Calculated properties

2H-tungsten diselenide [P63/mmc], +2.25% biaxial strain in the (0001) plane by r2SCAN+D3(BJ) (remark: without LO-TO splitting) => highest zone-center phonon 304 cm⁻¹; vs measured: unstrained WSe2 (P63/mmc): highest zone-centre phonon = 310 cm⁻¹ (resonant Raman scattering)
4H-zinc sulfide by PBEsol (remark: without LO-TO splitting) => highest zone-center phonon 338 cm⁻¹; vs measured: ZnS (F-43m): highest zone-centre phonon = 276.9 cm⁻¹ (inelastic neutron scattering at room temperature)
MgMnCo2 [P4/mmm], -2.25% biaxial strain in the (001) plane by HSE03 (remark: doubtful: it relaxed to a cell whose proportions differ from the given one's by over 8%; without LO-TO splitting) => highest zone-center phonon 253 cm⁻¹
InGaAl2P4 [P-4m2] by r²SCAN (remark: without LO-TO splitting) => highest zone-center phonon 462 cm⁻¹
Ca6AgAuIn4 [I4/mmm] by HSE06 (remark: without LO-TO splitting) => highest zone-center phonon 193 cm⁻¹
Mo2CuAl [P4/mmm] by HSE06 (remark: without LO-TO splitting) => highest zone-center phonon 342 cm⁻¹
AsSeCl [P3m1] by PET-OMat-S+D3(BJ) (machine-learned potential) (remark: without LO-TO splitting) => highest zone-center phonon 282 cm⁻¹
InAlO2 [P63/mmc] by vdW-DF2 (remark: without LO-TO splitting) => highest zone-center phonon 612 cm⁻¹
NbPt4 [I4/m] by PET-OMat-S (machine-learned potential) (remark: without LO-TO splitting) => highest zone-center phonon 172 cm⁻¹
Os3As2 [P-3m1], +1.5% shear strain between [0001] and [11-20] by PET-OMat-S (machine-learned potential) (remark: without LO-TO splitting) => highest zone-center phonon 261 cm⁻¹
CsRbLi2HfSe4 [P2] by PBEsol (remark: without LO-TO splitting) => highest zone-center phonon 400 cm⁻¹
Ge5Si3 [R3m] by GFN1-xTB (tight binding) (remark: without LO-TO splitting) => highest zone-center phonon 328 cm⁻¹
Cd4STe3 [Amm2] by PBEsol (remark: without LO-TO splitting) => highest zone-center phonon 243 cm⁻¹
Cd5S4Se [R3m] by r²SCAN (remark: without LO-TO splitting) => highest zone-center phonon 294 cm⁻¹
Ba2SSe [R-3m] by PET-OMAD-S (machine-learned potential) (remark: without LO-TO splitting) => highest zone-center phonon 182 cm⁻¹
Cd4SSe3 [P-4m2] by PBEsol (remark: without LO-TO splitting) => highest zone-center phonon 258 cm⁻¹